DFT results

| Compound | Symmetry | Case | measured | Method | Calculated energy band gap [eV] |
|---|---|---|---|---|---|
| tetragonal In1 Nb1 O4 | P-4m2 | at 6 GPa | - | GW (G0W0 from PBE) | 3.04 |
| α-Si3N4 | - | -1% biaxial strain in the (11-20) plane | unstrained Si3N4 (P31c): optical gap 5.6 eV (powder, diffuse reflectance edge) | HSE06+D4 | 5.99 |
| trigonal Au3 Co2 In3 | P3m1 | - | - | r²SCAN+rVV10 | 0.00 |
| rock-salt LiI | - | - | band gap 6.1 eV (rock salt, mostly low-temperature values) | GW (G0W0 from PBE) | 5.93 |
| hexagonal Ga1 Ge1 Lu1 | P-6m2 | on the lattice of NdGaGe | - | r2SCAN | 0.00 |
| orthorhombic Ge1 O8 Si3 | Fmm2 | at 3 GPa | - | HSE06@PBE | 6.82 |
| Mo3W5N8 | C2/m | +2.4% uniaxial strain along [001], other dimensions held | - | PBE | 0.00 |
| monoclinic Hf2 Se4 Te2 Zr1 | C2/m | - | - | r2SCAN | 0.00 |